At the PBEsol level, GeSi2O6 (C222) (-1.5% biaxial strain in the (001) plane, other dimensions held) shows a calculated direct gap E<sub>g</sub>,dir of 4.577 eV. According to PBEsol, NaOH (R3m) has an electron effective mass m* of 0.43 m0. At the PET-OMAD-S (machine-learned potential) level, monoclinic GeSi<sub>3</sub> (P2/m, No. 10) (+1% uniaxial strain along [100]) (remark: without LO-TO splitting) shows a top zone-centre optical mode of 485 cm^-1. Experiment gives Si0.75Ge0.25 (diamond-type random alloy, Fd-3m) a highest zone-centre phonon of 502 cm⁻¹ (film, 300 K, Raman scattering). At the GFN1-xTB (tight binding) level, NbW3S7Se (P3m1) (remark: without LO-TO splitting) shows a top zone-centre optical mode of 443 cm^-1. At the PBE+D3(BJ) level, rhombohedral Sb<sub>2</sub>SeTe<sub>2</sub> (R3m, No. 160) (+1.6% biaxial strain in the (0001) plane) shows a unit cell dimension a of 4.260 angstrom, a cell parameter along the c axis of 28.59 angstrom, a density of 6.405 g/cc, a mean NN distance of 2.969 angstrom, a shortest Te nearest-neighbour distance of 2.998 angstrom and a distance from tellurium to the furthest atom in its first coordination sphere of 3.187 angstrom. According to r2SCAN, orthorhombic Mg<sub>2</sub>TaSb<sub>3</sub>O<sub>12</sub> (Cmm2, No. 35) has a formation enthalpy of -2.24 eV per atom. At the PBE level, B2 ruthenium aluminide (Pm-3m, No. 221) (-2.4% biaxial strain in the (001) plane) shows a density of states N(E) averaged over approximately E<sub>F</sub> ± 0.2 eV of 0.769 states/eV per atom, a mean carrier speed at the Fermi energy of 5.638 10⁵ m/s, an energy relative to the unstrained structure of 17.01 meV/atom and an average in-plane stress (tensile positive) of -8.605 GPa. At the LAK level, SrRuO3 (I4/mcm) (-3% biaxial strain in the (001) plane) shows a magnetization M of 0.40 Bohr magnetons per atom. Experimentally, unstrained SrRuO3 (GdFeO3-type orthorhombic perovskite, Pnma) has a saturation moment per atom of 0.32 μB (approximate).